Q: What does r²SCAN give for Cu<sub>6</sub>Ga<sub>2</sub>N [Fm-3m]?
A: The V/N is 12.1 Å³/atom.

Task: estimate the r²SCAN result for Co<sub>3</sub>Pd [Immm].
Answer: V/N 12.0 Å³/atom

Task: estimate the r²SCAN result for Hf3Ti2In [Cmmm] (at 1.5 GPa).
Answer: V/N 20.1 Å³/atom

Task: estimate the LDA result for LiPt<sub>2</sub>Au<sub>9</sub> [P-3m1].
Answer: V/N 15.9 Å³/atom

Task: estimate the r²SCAN result for Mg4Nb2O9 [P63/m].
Answer: V/N 11.1 Å³/atom
As measured, Mg4Nb2O9 (P-3c1) has a volume of 10.79 Å³/atom (diffraction).

Q: What does r²SCAN give for Pt<sub>4</sub>Cu [I4/m]?
A: The V/N is 14.6 Å³/atom.

Q: What does PBEsol give for W<sub>4</sub>VRu [P4/mmm]?
A: The V/N is 14.9 Å³/atom.

Q: What does PBEsol give for Ca2CdO3 [P-3m1]?
A: The V/N is 13.3 Å³/atom.

Q: What does EAM (force field) give for TiW [Cmmm]?
A: The V/N is 16.8 Å³/atom.

Q: What does r²SCAN give for AgAlS<sub>2</sub> [R3m]?
A: The V/N is 18.4 Å³/atom.
Experimentally, AgAlS2 (P3m1) has a volume of 18.14 Å³/atom (diffraction).

Q: What does r²SCAN give for ordered PbS<sub>0.4</sub>Se<sub>0.6</sub> [R3m]?
A: The V/N is 36.6 Å³/atom.

Task: estimate the PBEsol+D3(BJ) result for CaSbO2Cl [P21/m] (+2% biaxial strain in the (001) plane).
Answer: V/N 18.4 Å³/atom